Simulation summary

r2SCAN meta-GGA predicts that Sr₂MnRh₃As₄ (No. 115) has a volume per atom of 19 Å^3/atom. r2SCAN meta-GGA gives Ti₄MnBe₃ (No. 123) a volume per atom of 13 Å^3/atom. r2SCAN meta-GGA predicts that TaCr₂ (No. 227) has a volume per atom of 14 Å^3/atom. As measured, TaCr2 (P63/mmc) has a volume of 14.11 Å³/atom (diffraction). r2SCAN meta-GGA predicts that NaCaLuH₆ (No. 174) has a volume per atom of 11 Å^3/atom. r²SCAN+rVV10 predicts that (NO)(BrF4) (I4cm) has a volume per atom of 14 Å^3/atom. r²SCAN+U gives Fe₂CrO₅ (No. 63) a volume per atom of 11 Å^3/atom. r2SCAN meta-GGA gives Sc3IrGa3 (C2/m) a volume per atom of 19 Å^3/atom. r²SCAN+rVV10 gives Nb₂NiSe₆ (No. 12) a volume per atom of 22 Å^3/atom. r2SCAN meta-GGA gives TaV₄Ga₃ (No. 71) a volume per atom of 14 Å^3/atom. r2SCAN meta-GGA predicts that Mn₂ZnAl (No. 123) has a volume per atom of 14 Å^3/atom. r²SCAN+rVV10 predicts that Rb₃CeSm₃S₈ (No. 166) has a volume per atom of 30 Å^3/atom. r2SCAN meta-GGA gives Mg₃Zr₁₃ (No. 38) a volume per atom of 23 Å^3/atom. r2SCAN meta-GGA predicts that SrZr₂F₁₁ (No. 72) has a volume per atom of 16 Å^3/atom. r2SCAN meta-GGA gives Sc₆Mg₅Ge (No. 65) a volume per atom of 22 Å^3/atom. r²SCAN+rVV10 gives C₂₈H₄₀Cl₄N₂Nb (No. 1) a volume per atom of 10 Å^3/atom. r²SCAN+rVV10 gives BaCeCuS₃ (No. 63) a volume per atom of 24 Å^3/atom. r2SCAN meta-GGA gives TiTaPt2 (Cmmm) a volume per atom of 16 Å^3/atom. r2SCAN meta-GGA predicts that Ni₃Ir₂ (No. 166) has a volume per atom of 12 Å^3/atom. r2SCAN meta-GGA gives Ta₂RuPd (No. 123) a volume per atom of 16 Å^3/atom. r²SCAN+rVV10 gives C₂₀H₁₂O₅W (No. 2) a volume per atom of 11 Å^3/atom. r²SCAN+U+rVV10 predicts that Rb₂AgMoBr₆ (No. 166) has a volume per atom of 31 Å^3/atom. r2SCAN meta-GGA gives Sc₂MgPd₂ (No. 127) a volume per atom of 19 Å^3/atom. r²SCAN+rVV10 predicts that Rb₃CeBi₂Te₆ (No. 12) has a volume per atom of 39 Å^3/atom. r2SCAN meta-GGA gives CaMg₅As₄ (No. 164) a volume per atom of 22 Å^3/atom. r2SCAN meta-GGA predicts that Ta₄WIr₅ (No. 123) has a volume per atom of 16 Å^3/atom. r2SCAN meta-GGA predicts that HfZrGe₂Sb₂ (No. 99) has a volume per atom of 21 Å^3/atom. r²SCAN+rVV10 predicts that Rb₂Y₂NpSe₆ (No. 12) has a volume per atom of 33 Å^3/atom. r2SCAN meta-GGA gives Ca₂Ag₃ZnGa₄ (No. 115) a volume per atom of 20 Å^3/atom. r2SCAN meta-GGA predicts that Sc₈Ge₃SbTe₄ (No. 166) has a volume per atom of 24 Å^3/atom. r2SCAN meta-GGA predicts that ZrTaNb₂ (No. 123) has a volume per atom of 19 Å^3/atom. r²SCAN+U predicts that Mn₆O₁₁F (No. 5) has a volume per atom of 10 Å^3/atom. r²SCAN+rVV10 gives NaLiPaI₆ (No. 163) a volume per atom of 39 Å^3/atom.